First-principles data

Formula  Space group  System  Theory  Remark  Calculated energy gap [eV]  expt.
GeWO$_{5}$  I4mm  at 4 GPa  HSE06@PBE  -  3.68  -
ordered ZrBr$_{1.5}$Cl$_{2.5}$  P1  +2% biaxial strain in the (001) plane  HSE06  -  4.24  -
BiSbSeTe$_{2}$  R3m  -  optB88-vdW  -  0.16  -
2H-WSSe  P6$_{3}$mc  -1% biaxial strain in the (0001) plane  GFN1-xTB (tight binding)  -  1.50  WSSe (P3m1): optical gap 1.84 eV (film, 1 layer, photoluminescence band centre)
TaNbO$_{5}$  Pmc2$_{1}$  -0.75% uniaxial strain along [010]  HSE06@PBE  -  4.55  -
Mn$_{2}$FeNi  P2/m  -1.6% biaxial strain in the (001) plane  PBE  doubtful  0.00  -
Ga$_{2}$Ge$_{2}$Te$_{5}$  P$\bar{3}$m1  -  rVV10  -  0.00  -
CaGa4O7  C2/c  +2% biaxial strain in the (001) plane  HSE06@PBE  -  4.02  -
lithium iridate  C2/m  -  HSE06@PBE  -  1.68  -
BaSrZr2O6  P4/mmm  -  PBE0@PBE  -  5.84  -
silver nitrate  R$\bar{3}$c  -  PBE+D3(BJ)  -  1.55  -
ordered Mg$_{0.5}$Zn$_{0.5}$O  P3m1  +1.5% uniaxial strain along [11-20]  RPBE+D3  -  1.82  Mg0.5Zn0.5O (alloy): band gap 4.5 eV (film, metastable solid solution)
BAlNSb  P3m1  at 4 GPa  PBE  -  0.00  -
ScAu$_{2}$FeO$_{4}$  C2/m  +1% biaxial strain in the (001) plane, other dimensions held  PBE0  -  2.10  -
ordered SnS$_{0.5}$Se$_{0.5}$Te  P3m1  -  MS2  -  0.00  -
ordered Sn$_{0.125}$Ge$_{0.125}$Si$_{0.75}$  R3m  -  GW (G₀W₀@PBEsol)  -  0.51  -
InAlN2  P3m1  -1% biaxial strain in the (0001) plane  HSE06@PBE  -  2.02  Al0.5In0.5N (alloy, wurtzite, P63mc): optical gap 2.56 eV (film, sputtered on sapphire, degenerate n-type 10^20-10^21 cm-3, Burstein-Moss shifted)
Sn2LaTaO6  C2/m  -  HSE06@PBE  -  2.42  -
ordered HfSn$_{0.5}$Si$_{0.5}$O$_{4}$  P$\bar{1}$  -  PBEsol  -  2.95  -
CaTi$_{2}$Pb$_{2}$  P4/nmm  -  SCAN  -  0.00  -
ordered Sn$_{0.5}$Si$_{0.5}$O$_{2}$  Cmmm  on the lattice of TiSiO4  GW (G₀W₀@PBE)  -  5.46  -
HfSi$_{5}$N$_{8}$  I$\bar{4}$  -1.6% uniaxial strain along [001]  GFN1-xTB (tight binding)  -  2.06  -
Hf$_{2}$Si$_{3}$C$_{5}$  P3m1  +3% biaxial strain in the (11-20) plane, other dimensions held  HSE06@PBE  -  1.84  -
molybdenum sulfide selenide  P$\bar{3}$m1  -1.6% biaxial strain in the (0001) plane  HSE06@PBE  -  1.37  MoSeS (P3m1): band gap 1.96 eV (film, 1 layer, 13 K, scanning tunnelling spectroscopy)
hafnium oxide  Pbca  -  HSE06  -  5.99  HfO2 (phase not stated): band gap 6.0 eV (gate dielectric)
ordered In$_{0.8}$Ga$_{0.2}$As$_{0.4}$Sb$_{0.6}$  Cm  +0.75% biaxial strain in the (100) plane  LDA  -  0.00  -
Y2ZrO5  Pnma  +3% uniaxial strain along [001], other dimensions held  PBEsol  -  3.86  -
LaCrGe$_{3}$  P6$_{3}$/mmc  +1.5% biaxial strain in the (11-20) plane  r²SCAN  -  0.00  unstrained LaCrGe3 (hexagonal, P63/mmc): band gap 0 eV (metallic, no gap)
LaFeSi  P4/nmm  at 5 GPa  r²SCAN  -  0.00  -
LiCuCl$_{2}$  R$\bar{3}$m  -  PW91  -  1.78  -
Sn3Si5  P-43m  +2.4% uniaxial strain along [111]  B3LYP  -  1.50  -
ordered In$_{0.25}$Ga$_{0.5}$Sc$_{0.25}$N  P3m1  +1% uniaxial strain along [0001]  HSEsol  -  2.16  -